First-principles data

According to r2SCAN, Ba2CuHgO4 (Hg1201) (P4/mmm) has a largest site-resolved magnetic moment of 0.48 μB, a Js of 0.00 T and an E(lowest non-FM order) − E(FM) of -52 meV per magnetic atom.
At the r2SCAN level, Bi2CuO4 (copper bismuth oxide) (C2/c) shows a largest site-resolved magnetic moment of 0.62 μB, a Js of 0.00 T and an E(lowest non-FM order) − E(FM) of -13 meV per magnetic atom. In experiments on Bi2CuO4 (P4/ncc), the ordered moment is 0.93 μB (for Cu, 1.5 K, neutron powder diffraction).
At the PBE level, LiNiCrF6 (P42nm) shows a largest site-resolved magnetic moment of 2.35 μB, a Js of 0.12 T and an E(lowest non-FM order) − E(FM) of -25.2 meV per magnetic atom.
At the r2SCAN level, MnOs3 (P63/mmc) shows a largest site-resolved magnetic moment of 3.36 μB, a Js of 0.00 T, a spin polarization ratio at the Fermi energy (absolute value) of 0.0 % and an E(lowest non-FM order) − E(FM) of -245 meV per magnetic atom.
At the r2SCAN level, YMn2Al3 (Cmmm) shows a largest site-resolved magnetic moment of 3.33 μB, a Js of 0.00 T, a spin polarization ratio at the Fermi energy (absolute value) of 0.0 % and an E(lowest non-FM order) − E(FM) of -73 meV per magnetic atom.
According to PBE, EuMgPd (Pnma) has a largest site-resolved magnetic moment of 6.75 μB, a Js of 1.15 T, a spin polarization ratio at the Fermi energy (absolute value) of 43 % and an E(lowest non-FM order) − E(FM) of 2 meV per magnetic atom.
At the r²SCAN+rVV10 level, Fe2Al2O5(OH)3 (Pm) shows a largest site-resolved magnetic moment of 3.79 μB, a Js of 0.00 T and an E(lowest non-FM order) − E(FM) of -110.9 meV per magnetic atom.
According to r2SCAN, Fe5Si3 (P63/mcm) has a largest site-resolved magnetic moment of 2.45 μB, a Js of 0.00 T, a spin polarization ratio at the Fermi energy (absolute value) of 0.0 % and an E(lowest non-FM order) − E(FM) of -11 meV per magnetic atom. As measured, it has an ordered moment of 1.55 μB (Mn5Si3 type, for Fe, other of two inequivalent Fe sites) and a saturation magnetisation of 0.75 T.